PET-OMat-S (machine-learned potential) predicts that Al4Co5 in I4/mmm has a bulk modulus of 145 GPa.
HSE gives AuGe4P2 in C2/m a computed band gap of 0.00 eV.
LDA gives gamma-CuTi (applied [001]–[100] shear of +0.75%) a density of states within about 0.2 eV of the Fermi energy of 0.583 states/eV per atom, a mean Fermi speed of 4.045 10⁵ m/s, an energy relative to the unstrained structure of 0.240 meV atom⁻¹ and a shear stress component of 0.754 GPa.
GGA-PBEsol gives MoMn2N in P-6m2 a ΔE_f of -0.24 eV/atom.
OFR2 gives TaHfCN in P3m1 (remark: doubtful: it includes the strain energy of another functional's geometry) a ΔE_f of -0.85 eV/atom.
HSE gives AlIn5P2As4 in P4mm (remark: doubtful: it includes the strain energy of another functional's geometry) a ΔE_f of -0.08 eV/atom.
HSE predicts that Pt7Mo in P-6m2 (remark: without LO-TO splitting) has a highest Γ-point phonon frequency of 195 1/cm.
SG4 predicts that InTi2N in R3m has a density of states within about 0.2 eV of the Fermi energy of 0.575 states/eV per atom and a mean Fermi speed of 2.626 10⁵ m/s.
GGA-PBEsol gives BaIn2O4 in P21/m (+0.8% biaxial strain in the (100) plane) a computed lowest direct bandgap of 2.228 eV. Measurements on unstrained BaIn2O4 (monoclinic, P21/c) find a band gap of 2.8 eV (powder, diffuse reflectance).
BEEF-vdW predicts that Zn4CuLi3Pd4Ba4 in R3m has a ΔE_f of -0.43 eV/atom.
HSE06+BSE gives AlGaO3 in C2/c a refractive index at 589 nm including excitonic effects of 1.896.
r2SCAN+rVV10 predicts that Al4NP2Sb in P3m1 (remark: doubtful: it includes the strain energy of another functional's geometry) has a ΔE_f of -0.46 eV/atom.
r²SCAN predicts that ZnHg2Cd3Te6 in P3m1 has a V/N of 34.1 Å3/atom.
WC predicts that Ga3Co2Fe in P4/mmm (ε_biax = +3% in the (001) plane) has a net magnetization of 0.03 μB/atom.
HSE06+D3 predicts that Sb2Se2Te in R-3m (uniaxial [11-20] strain of -2%) has a computed band gap of 0.80 eV.
LDA gives CuNb3 in Pm-3n a V/N of 15.8 Å3/atom.